Calculations on TiTaRu2 [P4/mmm] with MACE-MPA-0 (machine-learned potential) yield an elastic constant C44 of 66.95 GPa, a Poisson's ratio (Voigt–Reuss–Hill average) of 0.380, a polycrystalline longitudinal sound velocity of 5.068 km s⁻¹, an isotropic aggregate VS of 2.231 km s⁻¹ and a Debye characteristic temperature from elastic data of 303.0 K.

Calculations on SnPb3STe3 [P4/mmm] (ε_biax = +1% in the (001) plane) with DFT-PBEsol yield a cell length a of 4.486 Å, a c-axis length of 12.54 Å, a theoretical density of 7.598 g/cm^3, a mean nearest-neighbour (NN) spacing of 3.062 Å, a distance from lead to the closest atom in its first coordination shell of 2.947 Å and a longest center-to-vertex distance in the Pb coordination polyhedron of 3.324 Å.

Calculations on NiSi2 [Fm-3m] (+1.2% biaxial strain in the (001) plane) with GFN1-xTB (tight binding) yield a mean atomic volume of 15.0 Å3/atom. As measured, unstrained NiSi2 (Fm-3m) has a volume of 13.17 Å³/atom (diffraction).

With DFT (LDA), we obtain for GaAlSb2 [Pmc21] (remark: doubtful: it includes the strain energy of another functional's geometry) a ΔHf of -0.16 eV/atom.

With DFT-PBE, we obtain for ordered Mg0.5Zn0.5Se [P4/mmm] an incompressibility of 65 GPa.

Calculations on Nb2HfSnS8 [P3m1] with r2SCAN+D3(BJ)-ATM yield a calculated electronic band gap of 0.00 eV.

With rev-vdW-DF2, we obtain for PtSn4Te10 [P-3m1] (under 6 GPa) a cell length a of 4.099 Å, a c-axis length of 28.00 Å, a theoretical density of 7.929 g/cm^3, a mean nearest-neighbour (NN) spacing of 2.910 Å, a distance from platinum to the closest atom in its first coordination shell of 2.705 Å and a longest center-to-vertex distance in the Pt coordination polyhedron of 2.705 Å.

With PET-MAD-S 1.6 (machine-learned potential), we obtain for NbSi3C4 [P3m1] a mean atomic volume of 11.3 Å3/atom.